| compound | space group | system | theory | remark | theoretical bandgap [eV] | experimental value |
|---|---|---|---|---|---|---|
| BaAu2InS4 | #23 | - | hybrid DFT (HSE06) | - | 0.00 | - |
| GaAl2NP2 | #156 | -0.5% biaxial strain in the (0001) plane | vdW-DF-C09 | doubtful: the gap is so narrow that the bands may be crossed or inverted | 0.05 | - |
| GaBAs2 | #160 | - | hybrid DFT (HSE06) | - | 1.07 | - |
| Mg3HgSe4 | #215 | +2.4% biaxial strain in the (111) plane, other dimensions held | hybrid DFT (HSE06) | - | 2.07 | - |
| germania | #33 | - | hybrid DFT (HSE06) | - | 5.67 | GeO2 (rutile, P42/mnm): band gap = 4.68 eV (10 K, optical absorption) |
| Cu2InGaS4 | I-4 | - | rVV10 | - | 0.35 | - |
| Sn3Si7 | #119 | -1% biaxial strain in the (001) plane | HSE12s | - | 0.00 | - |
| MgCd3Hg2Te6 | #156 | - | TPSSh | - | 0.81 | - |
| SrW2Si2C | #123 | - | rVV10 | - | 0.00 | - |
| Mg2SnPb3As4 | #6 | - | AM05 | - | 0.00 | - |
| CdZn4S5 | #160 | +5.4% shear strain between [0001] and [11-20] | DFT (LDA) | - | 1.26 | CdZn4S5 (alloy, F-43m): band gap = 3.25 eV (film, 190 nm, optical absorption) |
| RbCa2Cl5 | #71 | at 4.5 GPa | hybrid DFT (HSE06) | - | 6.00 | - |
| Ag5Si | #189 | - | DFT (PBEsol) | - | 0.00 | - |
| Ta10NiIr | P-1 | - | hybrid DFT (HSE06) | - | 0.00 | - |
| LaPtGe3 | #107 | -1.5% uniaxial strain along [001] | MGGAC | - | 0.00 | - |
| RbCN | #59 | on the lattice of KCN | DFT (r2SCAN) | - | 5.28 | - |